{"formula": "cobalt platinum silicide (CoPt3Si8)", "sg": "#221", "xc": "DFT (PBEsol)", "density of electronic states g(E) within roughly 0.4 eV on either side of the Fermi level [states/eV per atom]": 0.192, "maximum phonon frequency at Γ (simulation cell) [1/cm]": 429.5, "CoSi2–PtSi2 mixing energy (Fm-3m endmembers as reference) [meV/atom]": -10.50}
{"formula": "ordered Hf1.5Ti0.5Pd", "sg": "#99", "case": "under biaxial strain of -1.6% in the (001) plane", "xc": "HSE06 hybrid DFT", "V/N [Å^3/atom]": 18.5}
{"formula": "barium tantalum fluoride (BaTa2F6)", "sg": "#162", "case": "using the BaV2F6 cell parameters", "xc": "DFT (PBEsol)", "minimum optical phonon frequency ω_min at the Γ point (imaginary modes negative) [1/cm]": -117.3}
{"formula": "ordered MgSe0.4Te0.6", "sg": "#160", "xc": "DFT-LDA", "calculated minimum direct band gap [eV]": 1.855}
{"formula": "ScZr2Mg", "sg": "I-4m2", "xc": "DFT (PBEsol)", "bulk elastic modulus [GPa]": 74}
{"formula": "Ti2Mo2Rh intermetallic", "sg": "#139", "xc": "HSE06 hybrid DFT", "calculated E_g [eV]": 0.00}
{"formula": "Sr2LiSi", "sg": "Amm2", "xc": "DFT (PBEsol)", "V/N [Å^3/atom]": 30.4}
{"formula": "AgSeO3", "sg": "#11", "case": "under biaxial strain of +3% in the (001) plane", "xc": "r2SCAN meta-GGA", "minimum optical phonon frequency ω_min at the Γ point (imaginary modes negative) [1/cm]": -231.0}
{"formula": "ScInAlN3", "sg": "P3m1", "case": "+1% biaxial strain in the (0001) plane", "xc": "DFT (PBEsol)", "V/N [Å^3/atom]": 10.9}
{"formula": "lanthanum rhodium arsenide (LaRhAs)", "sg": "#109", "case": "under biaxial strain of -0.75% in the (001) plane", "xc": "r2SCAN+SOC", "V/N [Å^3/atom]": 21.9, "observed": "unstrained LaRhAs (I41md): volume = 21.84 Å³/atom (diffraction)"}
{"formula": "ordered Nb3Al0.5Ga0.5", "sg": "#200", "xc": "PET-OMat-S (machine-learned potential)", "ΔE_f [eV atom⁻¹]": -0.18}
{"formula": "InAl4P4N", "sg": "#160", "xc": "HSE06 hybrid DFT", "calculated E_g [eV]": 0.50}
{"formula": "Sc3Pd2Ni intermetallic", "sg": "#123", "xc": "OFR2", "V/N [Å^3/atom]": 16.9}
{"formula": "BaCaNiSbO6", "sg": "F-43m", "xc": "TM", "ΔE_f [eV atom⁻¹]": -2.02}
{"formula": "lead cadmium telluride (PbCd5Te6)", "sg": "#146", "xc": "AM05", "V/N [Å^3/atom]": 36.5}
{"formula": "Sr2Sb2O2S3", "sg": "#12", "case": "under biaxial strain of -1.2% in the (001) plane", "xc": "r2SCAN meta-GGA", "V/N [Å^3/atom]": 21.6}
{"formula": "barium yttrium copper selenide (BaYCuSe3)", "sg": "#63", "xc": "LDA+U", "calculated E_g [eV]": 0.99}
{"formula": "Cd4Hg2Se2Te3S", "sg": "#5", "xc": "HSE06 hybrid DFT", "calculated E_g [eV]": 0.90}
{"formula": "manganese hafnium nitride (MnHfN2)", "sg": "#156", "xc": "DFT-LDA", "density of electronic states g(E) within roughly 0.2 eV on either side of the Fermi level [states/eV per atom]": 0.747, "average v_F [10⁵ m/s]": 2.371}
{"formula": "zinc-blende ZnSe", "sg": "F-43m", "case": "+2% biaxial strain in the (110) plane", "xc": "Stillinger-Weber (force field)", "V/N [Å^3/atom]": 23.3, "observed": "unstrained ZnSe (F-43m): volume = 22.76 Å³/atom (diffraction)"}
{"formula": "cadmium lead nitride (CdPbN2)", "sg": "#122", "xc": "HSE06 hybrid DFT", "calculated E_g [eV]": 0.00}
{"formula": "Sr2Cd2In6O12Te", "sg": "#42", "xc": "DFT (PBEsol)", "remark": "doubtful", "hole effective mass (harmonic mean over directions) [mₑ]": 6.914}
{"formula": "HfTiNbCu intermetallic", "sg": "#99", "xc": "r2SCAN meta-GGA", "density of electronic states g(E) within roughly 0.2 eV on either side of the Fermi level [states/eV per atom]": 1.147, "average v_F [10⁵ m/s]": 3.405, "orientationally averaged unscreened plasma frequency [eV]": 5.091, "free-carrier plasma energy in the ab plane [eV]": 5.496, "ħω_p,c [eV]": 4.165, "direction-averaged ρλ [10⁻¹⁶ Ω m²]": 7.764}
{"formula": "LaVO4", "sg": "I41/a", "xc": "r2SCAN meta-GGA", "V/N [Å^3/atom]": 13.5, "observed": "LaVO4 (P21/c): volume = 13.90 Å³/atom (293 K, diffraction)"}